{"formula": "V2B3", "sg": "Cmcm", "case": "-1% biaxial strain in the (001) plane", "experiment": "unstrained V2B3 (Cmcm): volume 8.41 Å³/atom (diffraction)", "xc": "PBEsol", "atomic volume [Å³/atom]": 8.0}
{"formula": "Ag2CuS4Sb", "sg": "#82", "case": "fixed Ag2CuAsS4 cell", "xc": "r2SCAN", "calculated lowest direct bandgap [eV]": 0.251}
{"formula": "CuGaMg2Se4", "sg": "#121", "case": "+2.4% [110] uniaxial strain, lateral dimensions fixed", "xc": "r2SCAN", "lowest optical phonon frequency at Γ (imaginary shown as negative) [cm⁻¹]": 67.23, "mean clamped-ion dielectric constant": 6.167, "polarization-averaged long-wavelength refractive index": 2.483}
{"formula": "H5InK2", "sg": "#123", "xc": "r2SCAN+D3(BJ)", "lowest optical phonon frequency at Γ (imaginary shown as negative) [cm⁻¹]": 72.64, "mean clamped-ion dielectric constant": 3.201, "polarization-averaged long-wavelength refractive index": 1.789}
{"formula": "cinnabar-type mercury oxide", "case": "[0001] axis strained uniaxially by +1.6%", "xc": "r2SCAN+D4", "energy relative to the unstrained structure [meV per atom]": 0.673, "σ (uniaxial, tension positive) [GPa]": 0.839}
{"formula": "Al2PtRu", "sg": "#123", "xc": "r2SCAN+rVV10", "near-Fermi-level density of states (DOS, window half-width ≈ 0.4 eV) [states/eV per atom]": 0.170}
{"formula": "CSiTi2", "sg": "#194", "case": "(0001) plane strained biaxially by +1.5%", "xc": "mBEEF", "atomic volume [Å³/atom]": 13.0}
{"formula": "parascandolaite (potassium magnesium trifluoride)", "case": "+3.38% shear, axes [001] and [110]", "experiment": "unstrained KMgF3 (Pm-3m): highest zone-centre phonon 456.7 cm⁻¹ (single crystal, infrared reflectivity at room temperature)", "xc": "r2SCAN", "remark": "without LO-TO splitting", "highest optical phonon frequency at Γ [cm⁻¹]": 490}
{"formula": "Ca2SnF8", "sg": "C2/m", "xc": "LDA", "atomic volume [Å³/atom]": 13.0}
{"formula": "silver(I) bromide", "sg": "#136", "experiment": "AgBr (Fm-3m): band gap 2.81 eV (approximate)", "xc": "LDA", "calculated band-gap energy [eV]": 0.79}
{"formula": "AlSi2Y2", "sg": "#71", "case": "(001) plane strained biaxially by -0.5%", "experiment": "unstrained AlSi2Y2 (Immm): volume 20.17 Å³/atom (diffraction)", "xc": "LDA", "atomic volume [Å³/atom]": 19.2}
{"formula": "TaPdGe", "sg": "P-6m2", "xc": "r2SCAN", "out-of-plane (c-axis) ρλ product [10⁻¹⁶ Ω m²]": 10.12}
{"formula": "LaIrCo2", "sg": "C2/m", "xc": "r2SCAN", "atomic volume [Å³/atom]": 19.1}
{"formula": "ordered PtS0.75Se1.25", "sg": "#156", "case": "under biaxial strain of +3% in the (0001) plane, other dimensions fixed", "xc": "r2SCAN+D3(BJ)", "lowest optical phonon frequency at Γ (imaginary shown as negative) [cm⁻¹]": 18.82}
{"formula": "α-BFO", "experiment": "highest zone-centre phonon 525 cm⁻¹ (rhombohedral R3c, bulk sample, E mode, Raman spectroscopy)", "xc": "r2SCAN", "remark": "without LO-TO splitting", "highest optical phonon frequency at Γ [cm⁻¹]": 630}
{"formula": "Mo2N4TaW", "sg": "#38", "xc": "PBEsol", "incompressibility [GPa]": 376}
{"formula": "IrLaPdTi2", "sg": "#107", "xc": "HSE06", "lowest optical phonon frequency at Γ (imaginary shown as negative) [cm⁻¹]": 97.02}
{"formula": "CdPb3Te4", "sg": "#12", "xc": "LDA", "E_f [eV per atom]": -0.33}
{"formula": "Ag2CdSc", "sg": "#99", "xc": "SevenNet-0 (machine-learned potential)", "remark": "doubtful: it relaxed to a cell whose proportions differ from the given one's by over 8%; without LO-TO splitting", "highest optical phonon frequency at Γ [cm⁻¹]": 183}
{"formula": "ordered SrCd2Al0.5In0.5Si", "sg": "#5", "case": "fixed Sr2Zn4AlInSi2 cell", "xc": "r2SCAN+SOC", "near-Fermi-level density of states (DOS, window half-width ≈ 0.2 eV) [states/eV per atom]": 0.207}
{"formula": "ScAlSi", "sg": "I4/mmm", "xc": "PET-OMat-S (machine-learned potential)", "lowest optical phonon frequency at Γ (imaginary shown as negative) [cm⁻¹]": 139.6}
{"formula": "Al2GaPSb2", "sg": "#156", "xc": "PBEsol", "elastic modulus C44 [GPa]": 27.97, "isotropic Poisson ratio (VRH)": 0.281, "empirically predicted hardness HV [GPa]": 4.526, "polycrystalline longitudinal elastic wave velocity vl [km s⁻¹]": 4.835, "transverse elastic wave velocity in the polycrystal [km s⁻¹]": 2.669, "Debye temperature derived from elastic moduli [K]": 298.1}
{"formula": "SnO", "sg": "Pmn21", "case": "+2.25% shear strain between [100] and [010]", "experiment": "unstrained SnO (P4/nmm): smallest direct gap 2.27 eV", "xc": "HSE06", "calculated lowest direct bandgap [eV]": 2.732}
{"formula": "ordered AlAs0.8Sb0.2", "sg": "#160", "xc": "revTPSS", "directionally averaged hole effective mass (harmonic mean) [m_0]": 0.286}
{"formula": "Co7Ir", "sg": "#225", "xc": "r2SCAN", "near-Fermi-level density of states (DOS, window half-width ≈ 0.2 eV) [states/eV per atom]": 0.720, "spin polarization P close to the Fermi level [%]": -54.63, "max. atomic spin moment ms [Bohr magnetons]": 1.996}
{"formula": "AlPSSi", "sg": "#156", "xc": "RPA@r2SCAN", "E_f [eV per atom]": -0.69}
{"formula": "Cl6INa", "sg": "#148", "xc": "PET-MAD-S 1.6+D3(BJ) (machine-learned potential)", "incompressibility [GPa]": 16}
{"formula": "ordered BeZn1.5Cd0.5SeTe2", "sg": "#5", "case": "[100] axis strained uniaxially by +1%", "xc": "r2SCAN", "lowest optical phonon frequency at Γ (imaginary shown as negative) [cm⁻¹]": 46.78}
{"formula": "LiTaOsPb", "sg": "F-43m", "xc": "PBEsol", "εs": 41.8}
{"formula": "Al2O5Zr", "sg": "#63", "case": "under biaxial strain of +1% in the (001) plane, other dimensions fixed", "xc": "PBEsol", "lowest optical phonon frequency at Γ (imaginary shown as negative) [cm⁻¹]": 43.12, "mean clamped-ion dielectric constant": 3.713, "polarization-averaged long-wavelength refractive index": 1.927}
{"formula": "ordered Zr0.25Ti0.75F2", "sg": "#160", "xc": "r2SCAN+D3(BJ)", "directionally averaged hole effective mass (harmonic mean) [m_0]": 1.485, "highest phonon frequency at q = 0 for the cell used in the calculation [cm⁻¹]": 548.9, "mixing energy relative to TiF2 and ZrF2 in the R3m structure [meV per atom]": 14.50}
{"formula": "C3Si2", "sg": "#44", "xc": "GFN1-xTB (tight binding)", "remark": "without LO-TO splitting", "highest optical phonon frequency at Γ [cm⁻¹]": 982}